DFT results

InCsTe3 in P21/c, #14 | r2SCAN+rVV10 | ρ_calc: 4.96 g/cm³ | E_coh per atom: 2.86 eV atom⁻¹
WMn2O6 in P312, #149 | r2SCAN+rVV10 | ΔE_f: -2.21 eV atom⁻¹
Be2FeH6 in Fm-3m, #225 | PBE | bulk modulus K: 95 GPa
AlNi2 in P2/m, #10 | the RPA on formation and cohesion (on PBEsol's orbitals) | random-phase-approximation (RPA) formation energy: -0.46 eV atom⁻¹
Cu2SnS3 in Cc | r2SCAN+rVV10 | ρ_calc: 4.80 g/cm³ | E_hull (compound itself excluded from the hull): 21 meV atom⁻¹ | E_coh per atom: 3.92 eV atom⁻¹ | N(E_F): 0.01 per eV per atom [experiment: density = 4.708 g/cm³ (monoclinic, X-ray density)]
Gd2O2Te in I4/mmm, #139 | r²SCAN | magnetization M: 0.00 Bohr magnetons per atom
ScPt2Si in Pnma | r²SCAN | magnetization M: 0.00 Bohr magnetons per atom
MnLi2O3 in R-3m, #166 | r2SCAN+U | ΔE_f: -2.02 eV atom⁻¹ [experiment: MnLi2O3 (C2/m): formation enthalpy = -1230 kJ/mol, or -2.13 eV/atom (powder, quoted experimental value)]
VSr3HO4 in Pmmm, #47 | r2SCANh | ΔE_f: -2.65 eV atom⁻¹
MnCuCs2F6 in I4/mmm, #139 | r2SCAN+U | mean atomic volume: 16.4 Å³ per atom
PdGdAs in Pnma, #62 | r²SCAN (remark: the crystal is unstable) | reaction energy for loss of gadolinium as a solid: 2.56 eV atom⁻¹
LaHBr2 in P63/mmc, #194 | rev-vdW-DF2 | ρ_calc: 4.93 g/cm³ | E_hull (compound itself excluded from the hull): -42 meV atom⁻¹
MgF2 in R-3m, no spin | PBE | ΔE_f: -3.42 eV atom⁻¹ [experiment: MgF2 (sellaite, P42/mnm): formation enthalpy = -1124.2 kJ/mol, or -3.8839 eV/atom (298.15 K)]
Al2Cr4VC3 in R-3m, #166 | r²SCAN | magnetization M: 0.52 Bohr magnetons per atom
AuAg2SI in P21, #4, no spin | r2SCAN+rVV10 | ρ_calc: 7.59 g/cm³ | E_coh per atom: 3.06 eV atom⁻¹
NiZrB4 in P-62m, #189 | PBE | ΔE_f: -0.44 eV atom⁻¹
Yb2BaF6 in P-62m, #189 | PBE0 | ΔE_f: -3.88 eV atom⁻¹
MoCuCl4 in P-1, #2 | r2SCAN+rVV10 | magnetization M: 0.00 Bohr magnetons per atom
GaTi4 in I4/m, #87 | r²SCAN | computed electronic band gap: 0.00 eV
MoVPb2O6 in P21/c, #14 | r2SCAN+U | magnetization M: 0.00 Bohr magnetons per atom
Bi4PdRh in I422, #97 | r²SCAN | magnetization M: 0.00 Bohr magnetons per atom
TbSF in P4/nmm | PBE | mean atomic volume: 16.6 Å³ per atom [experiment: volume = 16.55 Å³/atom (diffraction)]
Pd8RhSc in Amm2, #38 | PBE | computed electronic band gap: 0.00 eV
TcRbN2 in I-42d, #122 | r2SCAN+rVV10 | mean atomic volume: 18.2 Å³ per atom
TiRbBr3 in Cmcm, #63 | r2SCAN+rVV10 | mean atomic volume: 29.9 Å³ per atom
AlRb2F5 in P4/mmm, #123 | r2SCAN+rVV10 | magnetization M: 0.00 Bohr magnetons per atom
Ba2CoSbO6 in C2/m | r2SCAN+U | computed electronic band gap: 1.40 eV
MnCuCl4 in P21/c, #14, double counting: fixed, kelvin: 600 | PBEsol+DMFT at 600 K with a fixed double counting, paramagnetic | paramagnetic DMFT band gap: 0.5 eV | largest long-lived local moment along one axis in paramagnetic DMFT: 4.7 Bohr magnetons | largest instantaneous local magnetic moment along one axis from DMFT: 4.74 Bohr magnetons
CrWB4 in P6/mmm, #191 | r²SCAN | magnetization M: 0.00 Bohr magnetons per atom
Bi3LaBa3 in R3c, #161 | r²SCAN | mean atomic volume: 41.1 Å³ per atom
AlCo2LiO4 in P-42m, #111 | r2SCAN+U | ΔE_f: -2.09 eV atom⁻¹
Ti2Sc2B5C in P-3m1, #164 | PBEsol, quasi-harmonic to first order | mean linear thermal expansivity at 300 K calculated with the PBEsol functional: 5.2 ×10⁻⁶ K⁻¹ | average linear thermal expansion coefficient from 300 to 1000 K calculated with PBEsol: 7.1 ×10⁻⁶ K⁻¹ | average Grüneisen parameter at 300 K (PBEsol): 1.02 | PBEsol temperature derivative of pressure at constant volume at 300 K: 2.66 MPa/K